| Compound | Symmetry | System | Theory | Remark | Result | measured |
|---|---|---|---|---|---|---|
| tetragonal AuGaSrZn2 | I4mm, No. 107 | - | PBEsol | - | volume 20.2 Å³ per atom | - |
| Ba6SrCa2Zn3 | Cmm2 | - | WC | - | calculated band gap 0.00 eV | - |
| trigonal Cs2InS4Sc | P-3m1, No. 164 | - | PBEsol | - | elastic constant C33 99.27 GPa; elastic constant C44 25.04 GPa; Poisson's ratio (Hill average) 0.273; longitudinal speed of sound in a polycrystal 4.311 km/s; transverse speed of sound in a polycrystal 2.410 km/s; elastic Debye temperature 271.4 K | - |
| monoclinic ordered Ga0.4Al0.6As | Cm, No. 8 | - | vdW-DF3-opt1 | - | calculated smallest direct gap 1.125 eV | - |
| tetragonal As4CuWZn2 | I-42m, No. 121 | - | vdW-DF2 | - | volume 25.3 Å³ per atom | - |
| rhombohedral ordered Ge2.5Sn0.5N4 | R-3m, No. 166 | - | PBEsol | - | calculated smallest direct gap 1.302 eV | - |
| V | Im-3m | - | r2SCAN | doubtful | phonon-limited resistivity at 300 K 30.0 μΩ cm | resistivity = 19 μΩ cm (bcc, 293 K) |
| trigonal CuS2Y | P3m1, No. 156 | - | mTASK | - | calculated band gap 2.28 eV | - |
| cubic MoReV2 | F-43m, No. 216 | - | HSE03 | - | density of states within about 0.2 eV of the Fermi level 0.390 states/eV per atom; mean Fermi velocity 7.053 10⁵ m/s | - |
| cubic indium nitride | - | - | LDA | - | volume 15.3 Å³ per atom | InN (P63mc): volume = 15.39 Å³/atom (diffraction) |
| orthorhombic Nb2Si2TaTi | Immm, No. 71 | - | HSE03 | - | density of states within about 0.4 eV of the Fermi level 0.437 states/eV per atom | - |
| cubic AgHfPdSn | F-43m, No. 216 | fixed HfPdAgAl cell | r2SCAN | - | lowest optical phonon at the zone centre (negative if imaginary) 123.1 cm⁻¹ | - |
| CuSc2InN | P4/mmm | - | rev-vdW-DF2 | - | volume 16.0 Å³ per atom | - |
| Sc4Nb4SnGe3 | I4mm | - | r²SCAN+rVV10 | - | volume 19.5 Å³ per atom | - |
| Sc3HF2Br3I3 | Cm | - | LAK | doubtful: it includes the strain energy of another functional's geometry | energy of mixing from ScHBrI and ScFBrI in the R3m structure -3.736 meV/atom | - |
| cubic AlCoIrSc | F-43m, No. 216 | - | HSE06 | - | volume 14.0 Å³ per atom | - |